Computed values

When orthorhombic NiCuIn [Amm2] is calculated with OFR2, the formation energy is -0.05 eV/atom. We ran r²SCAN-L on orthorhombic Y<sub>2</sub>AuGe [Amm2] and found that its volume is 23.7 Å³/atom. In experiments on ZrVSi (P4/nmm), the volume is 16.41 Å³/atom (diffraction). When tetragonal ZrVSi [P4/nmm] is calculated with HISS+SOC, the volume is 16.0 Å³/atom. When monoclinic NiBi<sub>2</sub> [C2/m] (uniaxially strained by +2.4% along [001]) is calculated with PBEsol, the volume is 23.2 Å³/atom. We ran HSE06 on hexagonal PtNi<sub>5</sub> [P-6m2] ((0001) biaxial strain, ε = +1.5%) (remark: doubtful) and found that its volume is 12.7 Å³/atom. When trigonal CsKSeF<sub>6</sub> [P312] is calculated with PBEsol+D3(BJ), the mean electron effective mass is 2.76 m_e. When cubic V<sub>6</sub>WSn [Pm-3] is calculated with PBEsol, the Poisson's ratio (Hill average) is 0.312, the longitudinal speed of sound in a polycrystal is 5.919 km/s, the transverse speed of sound in a polycrystal is 3.093 km/s and the elastic Debye temperature is 425.1 K. We ran HISS on rhombohedral Li<sub>2</sub>Si [R-3m] and found that its volume is 16.7 Å³/atom. When orthorhombic ScZnGaAl [Pmmm] is calculated with HSE06, the volume is 16.9 Å³/atom. We ran PBEsol on cubic FePdNi<sub>4</sub> [F-43m] (remark: without LO-TO splitting) and found that its highest zone-center phonon frequency is 444 cm-1. When rhombohedral Sr<sub>3</sub>Ca<sub>3</sub>GeS<sub>8</sub> [R-3m] is calculated with r²SCAN+rVV10, the formation energy is -2.03 eV/atom. In experiments on ScSb (Fm-3m) at ambient pressure, the volume is 25.14 Å³/atom (diffraction). We ran HSE06 on hexagonal ScSb [P6<sub>3</sub>/mmc] (pressurized to 1 GPa) and found that its volume is 25.5 Å³/atom. We ran r2SCAN on TaW2MoP4 [Amm2] and found that its phonon-limited resistivity at 300 K is 23.1 μΩ cm. When cubic MnF<sub>3</sub> [Pm-3m] is calculated with MS1, the net magnetic moment is 1.00 μB/atom. When Cu3AsS4 (Pmn21) is measured, the volume is 18.37 Å³/atom (diffraction). When cubic Cu<sub>3</sub>AsS<sub>4</sub> [P-43m] is calculated with AM05, the volume is 18.0 Å³/atom. We ran LAK on Mg3ZnO4 [P-6m2] (+1.5% biaxial strain in the (0001) plane, other dimensions held) and found that its energy relative to the unstrained cell is 4.698 meV/atom and its mean in-plane stress, positive in tension is 4.586 GPa.